DFT results

When a (100)-oriented RbCsO<sub>2</sub> surface (Imm2, No. 44) (4.2-Å-thick slab) is calculated with PBEsol, the theoretical minimum direct band gap is 1.071 eV.

We ran WC on Zr<sub>3</sub>LaSi<sub>4</sub> (Pm, No. 6) (-0.75% biaxial strain in the (001) plane, indexed on the ordered cell) and found that its electronic density of states near the Fermi level (within about 0.4 eV) is 0.471 states/eV per atom.

When a neutral indium-on-copper antisite defect (site 2 of 2) in InCu<sub>2</sub>ScO<sub>4</sub> (P2/m, No. 10) (32 atoms per supercell) is calculated with PBE, the mean outward displacement of first-shell atoms from the defect site is 0.111 angstrom and the largest atomic shift in the host crystal is 0.303 angstrom.

When a sheet of Sc<sub>2</sub>SeTe<sub>2</sub> (R-3m, No. 166) (1L nanosheet) is calculated with PET-OMAD-S (machine-learned potential) (remark: doubtful: it includes the strain energy of another functional's geometry), the ΔE<sub>f</sub> is -1.34 eV/atom.

When a (11-20)-oriented beta-NaS surface (P6<sub>3</sub>/mmc, No. 194) (11.1-Å-thick slab) is calculated with PBE, the conduction band minimum below the vacuum level is 2.66 eV.

We ran PBE+D3(BJ) on a sheet of BiSbSeTe<sub>2</sub> (R3m, No. 160) (1L nanosheet) and found that its cleavage energy is 0.46 J m⁻².

When the (100) surface of rutile VO2 (P42/mnm) (9.1 Å film) is calculated with LDA, the mean NN distance is 1.821 angstrom, the film thickness measured between the outermost atomic centers is 8.739 angstrom and the shortest interatomic distance is 1.741 angstrom.

When a sheet of BiSbSe<sub>2</sub>Te (R3m, No. 160) (3 layers thick) is calculated with HSE06 (remark: doubtful), the conduction band minimum below the vacuum level is 4.62 eV.

When a (11-20)-oriented ZnCdTe<sub>2</sub> surface (R3m, No. 160) (8.9-Å-thick slab) is calculated with PBEsol, the ionization energy is 5.27 eV.

When GaAl3PSb3 (Cm) is calculated with PET-MAD-S 1.6 (machine-learned potential), the ΔE<sub>f</sub> is -0.31 eV/atom.

In the lab, InP (F-43m) shows a volume of 25.41 Å³/atom (diffraction). We ran PBE on zinc-blende InP (F-43m, No. 216) and found that its mean atomic volume is 26.5 Å^3/atom.

We ran r²SCAN on Te substituting for Sb (next to 4 In) in In4AlN2Sb3 (Cm) (1 in 9) and found that its electronic density of states near the Fermi level (within about 0.4 eV) is 0.212 states/eV per atom.

When a (010)-oriented FeMgF<sub>4</sub> surface (Cmmm, No. 65) (10.2-Å-thick slab) is calculated with PBEsol, the work function Φ is 4.39 eV.

When a neutral missing arsenic atom in AuK<sub>5</sub>PAs (P6<sub>3</sub>mc, No. 186) (32 atoms per supercell) is calculated with LDA, the largest atomic shift in the host crystal is 0.479 angstrom.

We ran PBE on a neutral missing aluminum atom (next to 1 As and 3 P) in Al<sub>2</sub>PAs (R3m, No. 160) (28 atoms per supercell) and found that its mean outward displacement of first-shell atoms from the defect site is 0.019 angstrom and its largest atomic shift in the host crystal is 0.190 angstrom.

When a sheet of MoTe<sub>4</sub>Br (P-1, No. 2) (1L nanosheet) is calculated with LDA, the conduction band minimum below the vacuum level is 4.32 eV.